Computed values

Task: estimate the r2SCAN+rVV10 result for anti-CdI2-type Ti2O.
Answer: average volume per atom 12.0 Å³ per atom

Task: estimate the r²SCAN result for CaBN (No. 63).
Answer: average volume per atom 12.6 Å³ per atom

Task: estimate the r²SCAN result for MnNi15Al4 (No. 123).
Answer: average volume per atom 11.0 Å³ per atom

Task: estimate the r²SCAN result for Ho4Sb3 (No. 220).
Answer: average volume per atom 27.0 Å³ per atom
Measurements on it find a volume of 26.67 Å³/atom (diffraction).